{"compound": "Cu2AlGaSTe3", "space_group": "P1", "method": "r2SCAN", "D_calc [g cm⁻³]": 5.327, "⟨d_NN⟩ [angstrom]": 2.413, "lattice parameter along the a axis [angstrom]": 5.855, "unit-cell edge length b [angstrom]": 5.859, "unit cell dimension c [angstrom]": 7.095, "average distance d_avg from Al to the 4 nearest atoms [angstrom]": 2.548}
{"compound": "hexagonal NiS", "experiment": "NiS (R3m): highest zone-centre phonon 370 cm⁻¹ (Raman)", "method": "PET-OMat-S (machine-learned potential)", "remark": "without LO-TO splitting", "highest-frequency Γ mode without LO–TO splitting [cm^-1]": 244}
{"compound": "Li2InGaS4", "space_group": "I-4", "method": "PBEsol", "single-crystal elastic constant C13 [GPa]": 38.14, "single-crystal elastic constant C33 [GPa]": 60.95, "single-crystal elastic constant C44 [GPa]": 28.73, "VRH Poisson's ratio": 0.310, "longitudinal acoustic velocity (polycrystalline average) [km/s]": 4.588, "transverse wave speed c_T in a polycrystalline solid [km/s]": 2.406}
{"compound": "hexagonal lithium copper gallium oxide (LiCuGa₂O₄)", "space_group": "P-6m2", "method": "WC", "remark": "doubtful", "hole effective mass m_h* harmonically averaged over directions [m_0]": 7.725}
{"compound": "rhombohedral ordered Na₀.₅Li₀.₅SnCl₃", "space_group": "R3", "method": "HSE06", "frequency of the lowest Γ-point optical mode (negative values denote imaginary frequencies) [cm^-1]": 41.40}
{"compound": "CdI2-type HfSe₂", "system": "uniaxially strained by -1% along [11-20]", "method": "rev-vdW-DF2", "E_strained − E_unstrained [meV atom⁻¹]": 0.918, "σ_uniaxial (tensile > 0) [GPa]": -1.146}
{"compound": "orthorhombic cesium sodium titanium telluride (Cs₂Na₂TiTe₄)", "space_group": "C222", "method": "AM05", "computed band gap [eV]": 1.37}
{"compound": "trigonal Ir-Ag-Cu-Al compound IrAg₂CuAl₄", "space_group": "P3m1", "method": "MS2", "density of electronic states g(E) within roughly 0.2 eV on either side of the Fermi level [states/eV per atom]": 0.232}
{"compound": "monoclinic ordered Mo₀.₂₅W₀.₇₅O₃", "space_group": "Pm", "system": "+1.6% biaxial strain parallel to (001), zero out-of-plane strain", "method": "HLE17", "computed minimum direct energy gap [eV]": 1.318}
{"compound": "hexagonal La-Ru-Ga compound LaRu₂Ga₃", "space_group": "P6/mmm", "method": "optB88-vdW", "formation energy [eV/atom]": -0.38}
{"compound": "tetragonal ordered AlP₀.₈As₀.₂", "space_group": "I-4", "method": "PBEsol", "incompressibility [GPa]": 84}
{"compound": "rhombohedral ordered Ga₀.₂₅Al₀.₇₅N", "space_group": "R3m", "system": "at p = 12 GPa", "method": "PET-OMAD-S (machine-learned potential)", "V/N [Å3/atom]": 10.1}
{"compound": "trigonal ordered Cd₀.₂₅Hg₀.₂₅Zn₀.₅Te", "space_group": "P3m1", "method": "TASK", "computed band gap [eV]": 1.18}
{"compound": "rhombohedral titanium molybdenum carbide (Ti₃MoC₄)", "space_group": "R-3m", "method": "PBEsol", "electrical resistivity at 300 K [μΩ cm]": 37.4}
{"compound": "orthorhombic Ga₅P₃Se₃", "space_group": "Pmm2", "method": "r2SCAN", "hole effective mass m_h* harmonically averaged over directions [m_0]": 0.625}
{"compound": "cubic ordered Mg₀.₅Zn₀.₅Pt₃", "space_group": "Fm-3m", "method": "LDA", "remark": "doubtful", "density of electronic states g(E) within roughly 0.2 eV on either side of the Fermi level [states/eV per atom]": 0.866}